MoS₂, two-dimensional (2D) nanosheet, strained +0.8% along both in-plane axes by PBEsol => computed band gap 1.69 eV
In3BN4 (Cm) by PBEsol (remark: doubtful: it includes the strain energy of another functional's geometry) => formation energy 0.05 eV/atom
CdMnO2 (Pmmm) by revPBE => net magnetic moment 0.00 μB/atom
SrSi₂ (R-3m) by r²SCAN => formation energy -0.40 eV/atom; vs expt.: SrSi2 (I41/amd): formation enthalpy -120.9 kJ/mol (298 K, Knudsen effusion mass spectrometry and weight loss)
La4N3F3 (P2/m), -4.5% biaxial strain in the (001) plane, other dimensions held by HSEsol => computed band gap 1.71 eV
Ga2Al2PAs3 (Cm), +2% uniaxial strain along [100], other dimensions held by PBE+D4 => hole mass (harmonic mean over directions) 0.183 m_e
GeSnO₄ (P-4m2) by PET-OMAD-S (machine-learned potential) => lowest optical phonon at the zone centre (negative if imaginary) 87.61 cm⁻¹
Zr₂GeSiO₈ (I-4), [110] axis strained by +2.4%, remaining dimensions unchanged by rigid-ion Morse (force field) => energy relative to the unstrained cell 8.591 meV/atom, uniaxial stress, positive in tension 10.84 GPa
Na₂CrI₆O₁₈ (P-1) by PBE+U => lattice constant a 7.417 Å, lattice constant b 7.469 Å, lattice constant c 7.561 Å
orthorhombic tridymite (SiO₂) (C222₁), uniaxially strained by -1.5% along [010] by rigid-ion Morse (force field) => energy relative to the unstrained cell 0.979 meV/atom, uniaxial stress, positive in tension -1.354 GPa
Cs4CrPtF12 (R-3m) by PW91 (remark: doubtful: it includes the strain energy of another functional's geometry) => formation energy -2.51 eV/atom
GeSi₃O₈ (C2), uniaxially strained by -2.4% along [100] by HSE06@PBE => computed smallest direct gap 6.566 eV
LaYGa₂O₆ (P4/mmm) by PBEsol => shear modulus (Hill average) 107.2 GPa, Young's modulus (Hill average) 272.4 GPa, elastic constant C11 345.9 GPa, elastic constant C12 127.1 GPa, elastic constant C13 120.3 GPa
WMoS₂Se₂ (P3m1), [11-20], [0001] shear strain component = +3.6% by PBE+D3(BJ) => energy relative to the unstrained cell 1.615 meV/atom, shear stress 0.742 GPa
GeBiSbS₄, two-dimensional (2D) nanosheet, strained +2% along both in-plane axes by PBEsol => mean distance to the nearest neighbour 2.701 Å, height between the outermost atoms 9.437 Å, shortest distance from S to its first shell of neighbours 2.666 Å, longest distance from S to its first shell of neighbours 2.962 Å
wurtzite InSb (P6₃mc) by PBE+D3 => shear modulus (Hill average) 20.15 GPa, Young's modulus (Hill average) 52.14 GPa, elastic constant C11 71.22 GPa, elastic constant C12 31.13 GPa, elastic constant C13 22.43 GPa, elastic constant C33 85.25 GPa; vs expt.: InSb (F-43m): shear modulus 23 GPa (isotropic average); InSb (zincblende, F-43m): Young's modulus 61.9 GPa (isotropic polycrystal average)
SrCaTi2O6 (I-42m), -3.6% biaxial strain in the (001) plane by r²SCAN => computed smallest direct gap 2.806 eV
wurtzite MgSe (P6₃mc) by PBE => computed band gap 2.55 eV; vs expt.: MgSe (zinc blende, F-43m): band gap 4.05 eV (300 K)
GeSnSe₄, two-dimensional (2D) nanosheet, strained +0.8% along both in-plane axes by PBE0@PBE => electron affinity 5.20 eV
Li₂GeMoO₆ (R-3), at a pressure of 4 GPa by r²SCAN => computed band gap 2.75 eV
hexagonal Gd₂O₃, biaxial ε∥ = +1%, (0001) plane by PBEsol => largest spin moment on one atom 6.778 μB, energy relative to the unstrained cell 2.134 meV/atom, mean in-plane stress, positive in tension 2.637 GPa
MgGaP₂C₂ (Pmm2) by PBE (remark: doubtful) => density of states within about 0.2 eV of the Fermi level 0.272 states/eV per atom
HfSi3O8 (Immm) by MACE-MPA-0 (machine-learned potential) => formation energy -2.88 eV/atom
NdLa (R-3m), biaxial ε∥ = +1.5%, (0001) plane by PBE => strain normal to the (0001) plane -1.073 %
CsCl-type PdCu by PBEsol => Poisson's ratio (Hill average) 0.368
cubic ZrN by LDA => density of states within about 0.2 eV of the Fermi level 0.312 states/eV per atom, mean Fermi velocity 10.80 10⁵ m/s, shear modulus (Hill average) 164.6 GPa, Young's modulus (Hill average) 414.0 GPa, elastic constant C11 611.5 GPa, elastic constant C12 120.6 GPa; vs expt.: shear modulus 153 GPa (rock salt, average shear modulus), Young's modulus 510 GPa (fcc), C11 471 GPa (rock salt), C12 88 GPa (rock salt)
La₂FeNiGa₄ (Amm2) by PET-OMat-S (machine-learned potential) => shear modulus (Hill average) 37.71 GPa, Young's modulus (Hill average) 96.73 GPa
cadmoselite (CdSe) by PBE (remark: without LO-TO splitting) => highest zone-center phonon frequency 174 cm-1
CoNi₃Si₈ (Pmmm) by GFN1-xTB (tight binding) => volume 14.5 Å³/atom
CaZrO₃ (R-3) by PBE => energy relative to the Pm-3m structure -172.3 meV/atom
Sr₂SnRuO₆ (I4/m) by PBEsol => density of states within about 0.2 eV of the Fermi level 0.488 states/eV per atom, spin polarisation near the Fermi level -99.72 %, largest spin moment on one atom 1.054 μB
Y₃FeGa₁₀ (Pmmm) by PBE => volume 19.3 Å³/atom